Calculated properties

| compound | symmetry | system | method | remark | volume [Å³ per atom] | experimental value |
|---|---|---|---|---|---|---|
| Os2KS6 | Fd-3m | pressure: 2 GPa | PET-OMat-S (machine-learned potential) | - | 23.8 | - |
| BiNb | I41md | +0.8% biaxial strain parallel to (001) | DFT-LDA | - | 22.5 | - |
| SnHf3O8 | C2/c | - | SevenNet-l3i5 (machine-learned potential) | - | 11.5 | - |
| Al4SeS3 | P3m1 | - | PET-OMat-S+D3(BJ) (machine-learned potential) | - | 22.2 | - |
| HfZrSe2Te2 | Pm | +2% uniaxial strain along [010] | PBE+D3(BJ) | - | 26.8 | - |
| ordered CdSe0.5Te0.5 | P-6m2 | pressure: 3 GPa | PET-MAD-S 1.6 (machine-learned potential) | - | 24.6 | - |
| tetragonal silver(II) oxide | - | +3% biaxial strain parallel to (100) | LAK | - | 14.6 | unstrained AgO (I41/a): volume = 13.31 Å³/atom (diffraction) |
| Pd3Cu | Cmmm | +1.6% biaxial strain in the (001) plane | DFT (PBEsol) | - | 14.2 | - |
| SnTiBa2O6 | P4mm | ε_[110] = +3%, uniaxial | rigid-ion Morse (force field) | doubtful | 13.6 | - |
| zirconia | Pbca | - | r2SCAN meta-GGA | - | 13.4 | ZrO2 (P21/c): volume = 11.88 Å³/atom (diffraction) |
| LuBa2Cu3O6 | P4/mmm | -2% biaxial strain in the (110) plane | DFT (PBEsol) | - | 13.8 | unstrained LuBa2Cu3O6 (P4/mmm): volume = 14.55 Å³/atom (diffraction) |
| NbRuSr2O6 | P4/mmm | ε_[110] = +2%, uniaxial | MACE-MPA-0 (machine-learned potential) | - | 13.4 | - |
| LaSnPd2 | P4/mmm | - | r2SCAN meta-GGA | - | 21.4 | - |
| ZnCdMgO3 | Cm | pressure: 4 GPa | MACE-MPA-0 (machine-learned potential) | - | 13.2 | - |
| Ga3PAs2 | P63mc | - | DFT (PBEsol) | - | 21.8 | - |
| CsCl-type cesium auride | Pm-3m | - | DFT (PBE) | - | 41.8 | volume = 38.60 Å³/atom (293 K, diffraction) |
| Heusler Ni2MnGe | Fm-3m | ε_[001] = +1.5%, uniaxial | PET-OMat-S (machine-learned potential) | - | 12.1 | - |
| ruthenium monosilicide | P63/mmc | input structure: wurtzite (B4) | PET-OMat-S (machine-learned potential) | - | 17.1 | - |
| hafnium indium carbide MAX phase | - | ε_[1-100] = -1.2%, uniaxial | SevenNet-0 (machine-learned potential) | - | 17.8 | - |
| VNbN2 | P-6 | - | PET-OMAD-S (machine-learned potential) | - | 9.6 | - |
| NiCo3Si8 | C2/m | +0.5% biaxial strain parallel to (001) | DFT (PBE) | - | 13.0 | - |
| InAl2N3 | Cc | -1.5% biaxial strain in the (001) plane | DFT (PBEsol) | - | 11.7 | - |
| L12 InPt3 | - | - | SevenNet-l3i5 (machine-learned potential) | - | 16.7 | volume = 15.86 Å³/atom (diffraction) |
| TaSiC2 | P3m1 | +2.25% biaxial strain parallel to (0001) | DFT (PBE) | - | 12.8 | - |
| PtEuGe3 | I4mm | - | PET-OMat-S (machine-learned potential) | - | 20.6 | volume = 20.05 Å³/atom (293 K, diffraction) |
| ZB indium arsenide | - | -1.2% biaxial strain parallel to (111) | PBEsol+D3(BJ) | - | 27.5 | unstrained InAs (F-43m): volume = 27.79 Å³/atom (diffraction) |
| GaCaSrSbO6 | I-4 | - | MACE-MPA-0 (machine-learned potential) | - | 12.4 | - |
| MoTaN | P4/nmm | - | MACE-MPA-0 (machine-learned potential) | - | 12.2 | volume = 12.34 Å³/atom (diffraction) |
| MnTiBa2O6 | P4/mmm | - | DFT (PBE) | not the ground state | 12.7 | - |
| YScAlN3 | P3m1 | - | r2SCAN+D3(BJ) | - | 11.3 | - |
| rock-salt potassium fluoride | - | ε_[111] = +1%, uniaxial | PBE+D3(BJ) | - | 19.2 | unstrained KF (Fm-3m): volume = 19.11 Å³/atom (diffraction) |
| CoFeNi6 | Cmmm | - | MEAM (force field) | - | 11.1 | - |